Calculated properties

formula & symmetry & system & theory & remark & result & observed \\
\hline
KI & Fm-3m & -1% uniaxial strain along [110] & HSE06@PBE & - & calculated band gap 4.9 eV & unstrained KI (Fm-3m): band gap 6.3 eV (direct) \\
In1 O6 Sc1 Zn3 & R3m, no. 160 & +1% uniaxial strain along [11-20] & PET-OMAD-S (machine-learned potential) & - & average volume per atom 12 A^3/atom & - \\
Hf1 O6 Sr2 Ti1 & I4/m, no. 87 & -1% biaxial strain in the (001) plane & CHGNet 0.3.0 (machine-learned potential) & - & average volume per atom 13 A^3/atom & - \\
Ga1 In1 P2 & P3m1, no. 156 & - & RPBE & without LO-TO splitting & highest optical phonon frequency at Γ 334 cm-1 & Ga1 In1 P2 (alloy, F-43m): highest zone-centre phonon 372 cm⁻¹ (infrared transmission) \\
CsRbSr2Cl6 & Amm2 & -0.5% biaxial strain in the (001) plane & DFT (PBE) & - & strain-induced change in total energy 0.316 meV atom⁻¹; avg. in-plane stress (+ = tension) -0.140 GPa & - \\
willemite-II silicon nitride & I-43d, no. 220 & - & DFT (PBEsol) & - & average volume per atom 10 A^3/atom & Si3N4 (P63/m): volume 10.39 Å³/atom (150 K, diffraction) \\
Cr1 F11 Tl1 V2 & C2/m, no. 12 & - & r2SCAN meta-GGA & - & net magnetic moment μ 0.1 μB/atom & - \\
B19 TiPt & Pmma, no. 51 & - & PET-OMAD-S (machine-learned potential) & - & ΔEf -0.9 eV atom⁻¹ & - \\
Mo2 Se7 Te1 W2 & P3m1, no. 156 & - & GFN1-xTB (tight binding) & doubtful: it relaxed to a cell whose proportions differ from the given one's by over 8% & average volume per atom 19 A^3/atom & - \\
Mg1 O4 Zn3 & Amm2, no. 38 & -2.4% uniaxial strain along [010] & r²SCAN+D3(BJ) & - & strain-induced change in total energy 2.466 meV atom⁻¹; longitudinal stress in uniaxial tension (+) or compression (−) -2.845 GPa & - \\
Mo1 Nb1 S4 & Pm, no. 6 & - & LAK & - & calculated band gap 0.0 eV & - \\
Gd1 Si2 W4 & Pnnm, no. 58 & - & PBE+U & - & average volume per atom 18 A^3/atom & - \\
Ge1 O4 Si1 & P63, no. 173 & +3% uniaxial strain along [0001] & DFT (PBEsol) & - & unit-cell edge length a 5.016 Å; lattice constant c 9.174 Å; D_calc 2.736 g/cc; average nearest-neighbour interatomic distance 1.649 Å; minimum first-shell distance around Ge 1.744 Å; longest Ge–X distance (X = first-shell neighbor) 1.745 Å & - \\
In4 S5 Se1 & C2, no. 5 & at 2 GPa & DFT (PBE) & - & longest S–X distance (X = first-shell neighbor) 2.767 Å; relative volume change -2.709 % & - \\
Sr2ZrTiO6 & I4/m & +1.5% biaxial strain in the (001) plane & DFT (PBE) & - & strain-induced change in total energy 4.677 meV atom⁻¹; avg. in-plane stress (+ = tension) 4.012 GPa & - \\
Li6Se2ClI & P4/mmm & - & MACE-MPA-0 (machine-learned potential) & without LO-TO splitting & highest optical phonon frequency at Γ 540 cm-1 & - \\
Cd2Sn2S3Se & P1 & on the lattice of Pb2Sn2S3Se & DFT (PBEsol) & - & directionally averaged hole effective mass (harmonic mean) 0.438 mₑ & - \\
Na6CS & P-6m2 & - & DFT-LDA & - & ΔEf 0.2 eV atom⁻¹ & - \\
Hf1 O4 Sn1 & Cmmm, no. 65 & +1.6% biaxial strain in the (010) plane, other dimensions held & HSE06@PBE & - & calculated lowest direct bandgap 3.826 eV & - \\
indium(III) nitride & F-43m, no. 216 & - & DFT (PBE) & - & average volume per atom 16 A^3/atom & InN (P63mc): volume 15.39 Å³/atom (diffraction) \\
Al4 S1 Se3 & P3m1, no. 156 & - & DFT-LDA & doubtful: it includes the strain energy of another functional's geometry & ΔEf -0.7 eV atom⁻¹ & - \\
Pb2 S1 Te1 & P4/mmm, no. 123 & - & HSE06 hybrid DFT & - & calculated band gap 0.5 eV & - \\
Cs3K2Cl5 & P4/mmm & - & DFT (PBE) & - & average volume per atom 34 A^3/atom & - \\
lithia & Fm-3m, no. 225 & - & GW (G₀W₀@PBE) & - & calculated band gap 7.3 eV & band gap 8.0 eV \\